Simulation summary

Formula & Symmetry & Method & E$_f$ [eV atom⁻¹] & observed \\
\hline
CdP4 & P21/c & vdW-DF3-opt2 & -0.08 & - \\
BaTm$_2$ZnO$_5$ & Pnma & LDA & -3.31 & - \\
rock-salt LaS & Fm-3m & r2SCAN+D4 & -2.47 & formation enthalpy -2.363 eV/atom (298 K) \\
Hf$_3$Si$_2$ & P4/mbm & LAK & -0.78 & - \\
β-NiAl & - & PBEsol & -0.67 & formation enthalpy -118.5 kJ/mol (298 K) \\
spinel HgCr$_2$S$_4$ & - & rev-vdW-DF2 & -0.61 & - \\
rutile-type MnF$_2$ & - & rev-vdW-DF2 & -2.42 & formation enthalpy -189 kcal/mol (single crystal, 298 K) \\
perovskite SmScO$_3$ & - & MS2 & -3.61 & - \\
Sr$_2$Bi$_2$O$_5$ & Pnma & rVV10 & -2.13 & - \\
CsCl-type CsBr & - & HSE06+D3 & -2.03 & formation enthalpy -395 kJ/mol (298 K) \\
sanbornite (BaSi$_2$O$_5$) & - & BLYP & -3.02 & formation enthalpy -2553 kJ/mol, or -3.307 eV/atom (298 K, calorimetry) \\
CsTa3O6(SeO3)2 & P-3m1 & HSE06 & -2.20 & - \\
TmZn & Pm-3m & OFR2 & -0.38 & - \\
V5Si3 & I4/mcm & OFR2 & -0.58 & formation enthalpy -94 kcal/mol (298 K) \\
Hf$_2$Au & I4/mmm & AM05 & -0.44 & - \\
SrMgSnSe$_4$ & Fdd2 & HSE06+D3 & -1.27 & - \\